Computed values

## HgCu$_{2}$PbTeS$_{3}$ (space group Cm)
DFT-r2SCAN results
bulk modulus: 58 GPa

## Mn$_{2}$Na$_{2}$S$_{3}$ (space group C2/c)
r2SCAN+rVV10 results
bulk modulus: 41 GPa

## La$_{2}$C$_{3}$N$_{6}$ (space group C2/m)
DFT-r2SCAN results
bulk modulus: 89 GPa

## ZnNiBa$_{2}$ (space group R3m)
r2SCAN+rVV10 results
bulk modulus: 18 GPa

## PbGeO$_{3}$ (lead metagermanate) (space group R-3)
DFT-r2SCAN results
bulk modulus: 41 GPa
experimental value: PbGeO3 (Pm-3m): bulk modulus 196 GPa (powder, Birch-Murnaghan fit to diamond-anvil-cell P-V data)

## Nb$_{5}$Ta$_{4}$Ti$_{2}$ (space group P-1)
DFT-r2SCAN results
bulk modulus: 172 GPa

## Ag2CdGeTe4 (space group I-4)
r2SCAN+rVV10 results
bulk modulus: 46 GPa

## VBi$_{6}$O$_{12}$ (space group R-3)
r2SCAN+rVV10 results
bulk modulus: 100 GPa

## ZnHfN2 (space group Pna21)
DFT-r2SCAN results
bulk modulus: 152 GPa

## Ta$_{3}$C (space group R-3m)
DFT-r2SCAN results
bulk modulus: 243 GPa

## Cu$_{2}$Ti$_{3}$ (space group P4/nmm)
DFT-r2SCAN results
bulk modulus: 137 GPa

## ScW15Rh48 (space group Fmm2)
DFT-r2SCAN results
bulk modulus: 305 GPa